How well do first-principles methods describe L12 TbTl3?

Volume
- calculated, r2SCAN: 26.39 Å³/atom
- measured: 25.61 Å³/atom (diffraction)
- measured: 25.66 Å³/atom (diffraction)

Formation energy
- calculated, r2SCAN: -0.319 eV/atom
- measured: -34.08 kcal/mol, or -0.3695 eV/atom (formation enthalpy, AuCu3 type, 298 K, DTA)